According to DFT (PBEsol), B32 LiGa has a theoretical density of 4.398 g/cm³, an average distance from each atom to its closest neighbor of 2.659 Å, a unit-cell parameter a of 6.141 Å and an average distance from the Ga site to its 8 nearest neighbors of 2.659 Å. When it is measured, a = 6.2 Å (NaTl type).

At the DFT (r2SCAN) level, SnHfSi2O8 (Imm2, no. 44) shows a theoretical density of 6.627 g/cm³, an average distance from each atom to its closest neighbor of 1.806 Å, a unit-cell parameter a of 6.345 Å, a cell parameter along the b axis of 6.409 Å, a c-axis lattice parameter of 5.933 Å and an average distance from the Hf site to its 6 nearest neighbors of 2.042 Å.

At the DFT (PBEsol) level, VWO5 (Pmn2_1, no. 31) shows a theoretical density of 5.931 g/cm³, an average distance from each atom to its closest neighbor of 1.792 Å, a unit-cell parameter a of 3.789 Å, a cell parameter along the b axis of 3.838 Å, a c-axis lattice parameter of 12.12 Å and an avg. 1NN shell distance (V site) of 1.614 Å.

At the DFT (PBE) level, SiC (P63/mmc) shows a theoretical density of 3.901 g/cm³, an average distance from each atom to its closest neighbor of 2.044 Å, a unit-cell parameter a of 2.876 Å, a c-axis lattice parameter of 4.764 Å and a shortest distance between silicon and a neighbouring atom of 2.044 Å. Measurements on SiC (2H wurtzite, P63mc) find a density of 3.2 g/cm³ (single crystal, X-ray density, X-ray diffraction).

At the DFT-LDA level, half-Heusler ErNiSb (F-43m) shows a theoretical density of 9.704 g/cm³, an average distance from each atom to its closest neighbor of 2.683 Å, a unit-cell parameter a of 6.197 Å and an average distance from the Er site to its 4 nearest neighbors of 2.683 Å. Measurements on ErNiSb (F-43m) find a = 6.271 Å (diffraction).

According to DFT (r2SCAN), HfZr2GeO8 (C222, no. 21) has a theoretical density of 5.879 g/cm³, an average distance from each atom to its closest neighbor of 1.976 Å, a unit-cell parameter a of 5.522 Å, a cell parameter along the b axis of 10.38 Å, a c-axis lattice parameter of 5.534 Å and an average distance from the Ge site to its 6 nearest neighbors of 1.927 Å.

At the DFT (PBEsol) level, Ag3Pt3Si2 (Pmmm, no. 47) shows a theoretical density of 13.26 g/cm³, an average distance from each atom to its closest neighbor of 2.677 Å, a unit-cell parameter a of 3.886 Å, a cell parameter along the b axis of 4.072 Å, a c-axis lattice parameter of 7.635 Å and an average distance from the Ag site to its 12 nearest neighbors of 2.788 Å.

At the PBE+D3(BJ) level, ZnO (P63/mmc) shows a theoretical density of 4.733 g/cm³, an average distance from each atom to its closest neighbor of 1.892 Å, a unit-cell parameter a of 3.276 Å and a shortest distance between zinc and a neighbouring atom of 1.892 Å. As measured, ZnO (zincite, P63mc) has a density of 5.606 g/cm³.

According to DFT (PBE), TaVS5 (Pm) has a theoretical density of 4.187 g/cm³, an average distance from each atom to its closest neighbor of 2.327 Å, a unit-cell parameter a of 4.633 Å, a cell parameter along the b axis of 4.434 Å, a c-axis lattice parameter of 7.611 Å and a β (conventional cell) of 95.88 degrees.

At the r2SCAN+rVV10 level, AgSb2AlSe5 (P3m1) shows a theoretical density of 6.043 g/cm³, an average distance from each atom to its closest neighbor of 2.715 Å, a unit-cell parameter a of 3.924 Å, a c-axis lattice parameter of 15.93 Å and an avg. 1NN shell distance (Se site) of 2.815 Å.

According to DFT (PBEsol), Hf2NbN3 (P-3m1, no. 164) has a theoretical density of 12.25 g/cm³, a unit-cell parameter a of 3.163 Å and a c-axis lattice parameter of 7.697 Å.

At the DFT (PBE) level, cubic strontium titanate (Pm-3m, no. 221) (+1% axial strain in the [001] direction) shows a theoretical density of 4.946 g/cm³, an average distance from each atom to its closest neighbor of 2.134 Å, a minimum distance from Ti to its nearest neighbors of 1.967 Å, a longest Ti bond length in the first coordination shell of 1.991 Å and a mean ε_trans of -0.234 %. In experiments on unstrained SrTiO3 (Pm-3m), the density is 5.12 g/cm³ (293 K).

According to DFT (PBE), face-centered cubic ruthenium (remark: doubtful) has a theoretical density of 12.16 g/cm³. As measured, Ru (hcp, P63/mmc) has a density of 12.3 g/cm³ (300 K).

At the DFT (PBE) level, Mg (Im-3m) shows a theoretical density of 1.770 g/cm³, an average distance from each atom to its closest neighbor of 3.094 Å, a unit-cell parameter a of 3.572 Å and an average distance from the Mg site to its 8 nearest neighbors of 3.094 Å. In experiments on Mg (HCP, P63/mmc), the density is 1.74 g/cm³ (298 K).

According to DFT (r2SCAN), tin dioxide (SnO2) (Pccn, no. 56) has a theoretical density of 4.620 g/cm³, an average distance from each atom to its closest neighbor of 1.949 Å, a unit-cell parameter a of 5.775 Å, a cell parameter along the b axis of 10.03 Å, a c-axis lattice parameter of 7.486 Å and an average distance from the Sn site to its 4 nearest neighbors of 1.983 Å. Experiment gives SnO2 (P42/mnm) a density of 7 g/cm³ (288 to 298 K).

According to DFT (PBE), SnGeS2 (Cm, no. 8) has a theoretical density of 4.550 g/cm³, an average distance from each atom to its closest neighbor of 2.608 Å, a unit-cell parameter a of 7.227 Å, a cell parameter along the b axis of 3.959 Å, a c-axis lattice parameter of 6.874 Å and a β (conventional cell) of 108.5 degrees.